DFT results

[GGA-PBEsol] YCuOS (Pmm2), +0.8% biaxial strain parallel to (001): calculated E_gap = 0.00 eV
[DFT-LDA] TaVMoO8 (P1), P1 order with 80% unlike pairs (remark: doubtful: it includes the strain energy of another functional's geometry): energy relative to the ordered Cm structure = 3.721 meV/atom
[optB88-vdW] Sn2Se3Te (P3m1): average DOS within approximately ±0.2 eV of the Fermi level = 0.512 states/eV per atom
[PBE+D3(BJ)] Ge2CO2 (I-4m2), -3% biaxial strain parallel to (001): (001) out-of-plane strain = 4.404 %
[GGA-PBEsol] elpasolite Rb2KScF6 (Fm-3m): cell volume per atom = 18.2 Å3/atom; vs expt.: volume = 18.34 Å³/atom (300 K, diffraction)
[r²SCAN] CuAu-ordered GaAlN2 (P-4m2): cell volume per atom = 11.1 Å3/atom
[GGA-PBE] WN (I4/mmm), +2.4% biaxial strain parallel to (001): average DOS within approximately ±0.2 eV of the Fermi level = 0.535 states/eV per atom, direction-averaged in-plane stress σ_ip (positive for tension) = 14.85 GPa
[PET-OMat-S (machine-learned potential)] BaSr2Ti3O9 (P4/mmm), +1.6% biaxial strain parallel to (001): elastic strain energy = 6.297 meV/atom, direction-averaged in-plane stress σ_ip (positive for tension) = 4.864 GPa
[PET-OMAD-S (machine-learned potential)] TiWN (Cm): B_0 = 258 GPa
[GGA-PBE] TiVMoN3 (P3m1), at p = 4.5 GPa: cell volume per atom = 9.3 Å3/atom
[DFT-LDA] LaScO3 (P3m1): CBM effective mass = 1.03 m₀
[rev-vdW-DF2] PbC11 (P-6m2): average DOS within approximately ±0.4 eV of the Fermi level = 0.101 states/eV per atom